formula & symmetry & system & method & remark & result & measured \\
\hline
CrB-type calcium monosilicide & - & -3% uniaxial strain along [100] & SevenNet-0 (machine-learned potential) & - & energy relative to the unstrained cell 4.348 meV/atom; uniaxial stress, positive in tension -1.884 GPa & - \\
SnWTiHf & P4mm, No. 99 & - & PET-OMat-S (machine-learned potential) & without LO-TO splitting & top optical phonon 258 cm-1 & - \\
SnTi$_2$Sr$_3$O$_9$ & P$\bar{3}$m1, No. 164 & -2.4% uniaxial strain along [11-20] & r2SCAN & - & theoretical smallest direct gap 3.117 eV & - \\
NiSrBr$_6$ & R$\bar{3}$m, No. 166 & - & MVS & - & density of states within about 0.2 eV of the Fermi level 0.318 states/eV per atom & - \\
In$_2$Al$_2$PAsSb$_2$ & Cm, No. 8 & -1% uniaxial strain along [100] & r2SCAN & without LO-TO splitting & top optical phonon 357 cm-1 & - \\
NiAg$_4$ & Fmmm, No. 69 & - & HSE06 & - & density of states within about 0.4 eV of the Fermi level 0.339 states/eV per atom & - \\
CuZr$_2$As$_4$ & P$\bar{4}$m2, No. 115 & +1.5% biaxial strain in the (001) plane & HISS & - & theoretical band gap 0.00 eV & - \\
ZnMg$_2$O$_3$ & Immm, No. 71 & at 2 GPa & HSE06 & - & theoretical smallest direct gap 5.466 eV & - \\
Zn$_3$CdS$_4$ & R3m, No. 160 & - & PBEsol & - & static permittivity 9.3 & - \\
LaLuS2 & R3m & - & r2SCAN & - & energy of formation -2.25 eV/atom & - \\
VCo3Zn2 & P4/mmm & - & SOGGA & - & lowest optical phonon at the zone centre (negative if imaginary) 138.5 cm⁻¹ & - \\
ZrNbO4F & P2221 & - & HSE06+BSE & - & binding energy of the lowest direct exciton 0.876 eV; energy of the lowest bright exciton 4.011 eV; refractive index at 589 nm with excitons 2.176 & - \\
NiTaB$_4$ & Cmmm, No. 65 & - & HISS & - & theoretical band gap 0.00 eV & - \\
RuB2-type osmium diboride & - & +1% biaxial strain in the (001) plane & HSEsol & - & volume 9.1 Å³/atom & unstrained OsB2 (Pmmn): volume = 9.18 Å³/atom (diffraction) \\
ScGe$_2$ (scandium digermanide) & Cmcm, No. 63 & -1% biaxial strain in the (001) plane & HSE12s & - & volume 18.0 Å³/atom & - \\
scheelite-type BaWO4 & I41/a & at 4.5 GPa & WC & - & volume 15.6 Å³/atom & - \\
SnSiO4 & P2/c & - & PBEsol & - & long-wavelength refractive index (mean over directions) 2.039 & - \\
CdHf & P4/nmm, No. 129 & - & LDA & doubtful & mean Fermi velocity 4.169 10⁵ m/s & - \\
Al$_6$PAs$_5$ & C222, No. 21 & -1.5% biaxial strain in the (001) plane & GFN1-xTB (tight binding) & - & energy relative to the unstrained cell 2.620 meV/atom; mean in-plane stress, positive in tension -1.323 GPa & - \\
Cd$_3$LiCsO$_4$ & Cm, No. 8 & - & MACE-MPA-0 (machine-learned potential) & - & lowest optical phonon at the zone centre (negative if imaginary) 47.46 cm⁻¹ & - \\
AcLi$_2$NaP$_2$ & P$\bar{3}$m1, No. 164 & - & r2SCAN & - & theoretical band gap 1.24 eV & - \\
PtIr & Pmma, No. 51 & - & HSE06 & - & density of states within about 0.2 eV of the Fermi level 1.107 states/eV per atom & - \\
Hg4BrCl5I2 & Fmm2 & - & r2SCAN+D3(BJ) & - & mean distance from Cl to its 2 nearest neighbours 2.552 Å & - \\
SrMoO4 & P21/m & - & PBEsol & - & theoretical band gap 3.61 eV & - \\
RuNb$_2$ & I4/mmm, No. 139 & - & HSEsol & without LO-TO splitting & top optical phonon 282 cm-1 & - \\
orthorhombic tridymite (silicon dioxide) & C222$_1$, No. 20 & +1% biaxial strain in the (001) plane, other dimensions held & r2SCAN+rVV10 & - & theoretical band gap 6.22 eV & unstrained SiO2 (quartz, P3121): band gap = 9.0 eV (approximate) \\
CrSi2-type tantalum digermanide & - & at 20 GPa & HSE12s & - & density of states within about 0.2 eV of the Fermi level 0.300 states/eV per atom & - \\
Ga4SbAsBi2 & I-4 & - & MACE-MPA-0 (machine-learned potential) & - & lowest optical phonon at the zone centre (negative if imaginary) 50.39 cm⁻¹ & - \\
AlIn$_5$Ag$_2$ & I4/mmm, No. 139 & - & HSE06 & - & density of states within about 0.2 eV of the Fermi level 0.421 states/eV per atom & - \\
BiInRb$_2$IBr$_5$ & P1, No. 1 & on the lattice of K2InBiIBr5 & DD-r2SCANH+SOC & - & theoretical smallest direct gap 0.753 eV & - \\
Sr$_2$AlNbO$_6$ (strontium aluminum niobate) & I4/m, No. 87 & - & PBEsol & doubtful & hole mass (harmonic mean over directions) 1.208 m_e & - \\
NbTiGe & I4/mmm & - & HSE06 & - & density of states within about 0.2 eV of the Fermi level 0.416 states/eV per atom; shear modulus (Hill average) 82.43 GPa; Young's modulus (Hill average) 213.2 GPa; elastic constant C11 245.2 GPa; elastic constant C12 148.1 GPa; elastic constant C13 106.5 GPa & - \\